First-principles data

Calculations on a neutral Ca self-interstitial (Ca_i) in cubic CaBa3 (Fm-3m, #225) (32-atom cell) with r2SCAN meta-GGA yield a DOS near EF (about ±0.4 eV) of 1.420 states/eV per atom.
Calculations on a neutral Se-on-Sn antisite (next to 6 Se) in Hf2Sn2S3Se5 (P3m1) (36-atom cell) with CAM-B3LYP (remark: doubtful: the k-mesh, or the interpolation on it, may be too coarse) yield a calculated widest band gap in the vicinity of the Fermi level of 3.497 eV and a calculated occupied-unoccupied gap of 3.497 eV.
With DFT (PBEsol), we obtain for the (001) surface of Sn2HgS3 (I4/mmm) (17.7 Å film) a workfunction of 4.2 eV.
With r2SCAN+rVV10, we obtain for the (11-20) surface plane of rhombohedral Cu5AgNi (R3m, #160) (5.2 Å film) a workfunction of 4.4 eV.
Calculations on Hf substituting for Sc in Sc2MoAl3 (R-3m) (1 in 16) with DFT (PBEsol) yield a DOS near EF (about ±0.4 eV) of 0.737 states/eV per atom.
Calculations on monoclinic Mg5CaSe6 (C2/m, #12) with N12 yield a directionally averaged hole effective mass (harmonic mean) of 0.352 m₀.
With DFT-LDA, we obtain for substitutional Au on the Cd site (Au_Cd) in triclinic CdGe2O5 (P-1, #2) (1 in 4) a total spin moment per cell of 1 μ_B and a maximum spin magnetic moment on a single atom of 0.495 μ_B.
With DFT (PBEsol), we obtain for the (110) surface plane of monoclinic Ca2Sr3Ba4 (C2/m, #12) (12.5 Å film) (remark: doubtful) a DOS near EF (about ±0.2 eV) of 1.365 states/eV per atom.
With HSE06 hybrid DFT, we obtain for a neutral Ag vacancy in Ba2AgCu (R3m) (28-atom cell) a DOS near EF (about ±0.4 eV) of 0.674 states/eV per atom.
Calculations on neutral antisite Cr on the Zn sublattice (Cr_Zn) in tetragonal Zn2Co2Cr (I4/mmm, #139) (25-atom cell) with DFT (PBEsol) yield a DOS near EF (about ±0.4 eV) of 0.847 states/eV per atom, a degree of spin polarisation around EF of 6.22 %, a total spin moment per cell of 2.714 μ_B and a maximum spin magnetic moment on a single atom of 2.288 μ_B.
With r2SCAN+D3(BJ), we obtain for a nanosheet of rhombohedral Y2GeCl2 (R-3m, #166) (1 layer) a cleavage energy of 0.2 J m⁻².
With PET-OMAD-S (machine-learned potential), we obtain for the (10-10) surface plane of hexagonal In3Rh2Sc3 (P-62m, #189) (12.8 Å film) a γ_surf of 1.6 J m⁻².
With optB88-vdW, we obtain for delafossite AlCuO2 (R-3m, #166) a calculated widest band gap in the vicinity of the Fermi level of 2.063 eV and a calculated occupied-unoccupied gap of 2.063 eV.
Calculations on substitutional Ca on the La site (Ca_La) in rhombohedral FeRu3La2 (R-3m, #166) (1 in 8) with DFT (PBEsol) yield a DOS near EF (about ±0.4 eV) of 1.164 states/eV per atom, a degree of spin polarisation around EF of -20.89 %, a total spin moment per cell of 9.574 μ_B and a maximum spin magnetic moment on a single atom of 2.396 μ_B.
With WC, we obtain for the (100) surface plane of orthorhombic Sn5In2 (Immm, #71) (8.4 Å film) a workfunction of 3.9 eV.
Calculations on YTi2Co2 (I4/mmm) with HISS yield a calculated VBM–CBM gap of 0.0 eV.
With SevenNet-l3i5 (machine-learned potential), we obtain for S substituting for P in La4GePTe2 (P2/m) (1 in 4) a substitution energy of -0.9 eV.
With r2SCAN meta-GGA, we obtain for the (001) surface of BaNiGe (Cmce) (11.6 Å film) a γ_surf of 1.1 J m⁻².
With optPBE-vdW, we obtain for orthorhombic AuNb2C (Cmcm, #63) a DOS near EF (about ±0.4 eV) of 0.560 states/eV per atom.
Calculations on a nanosheet of monoclinic PtSnHfSe6 (Cm, #8) (2 layers) with HSEsol (remark: doubtful) yield an E_vac − E_CBM of 4.7 eV.
Calculations on a neutral missing Sb atom (v_Sb) (site 3 of 3) in tetragonal PdRh3Ba2Sb4 (P-4m2, #115) (30-atom cell) with HSE06 hybrid DFT yield a DOS near EF (about ±0.4 eV) of 0.407 states/eV per atom.
Calculations on the (110) surface of RuRhAlSi (F-43m) (4.2 Å film) with HSE06 hybrid DFT (remark: doubtful) yield a DOS near EF (about ±0.2 eV) of 0.395 states/eV per atom.
Calculations on a neutral missing S atom (v_S) (next to 4 Pb and 2 Sn) in monoclinic Sn2CdPbS4 (Pm, #6) (32-atom cell) with LAK (remark: doubtful) yield a calculated widest band gap in the vicinity of the Fermi level of 0.229 eV.
With r2SCAN0, we obtain for β-InSe (P63/mmc, #194) a calculated widest band gap in the vicinity of the Fermi level of 2.131 eV and a calculated occupied-unoccupied gap of 2.131 eV. Measurements on InSe (P63/mmc) find a band gap of 1.34 eV (as the energy of the lowest free exciton, at 17 K, by optical absorption, on a single crystal).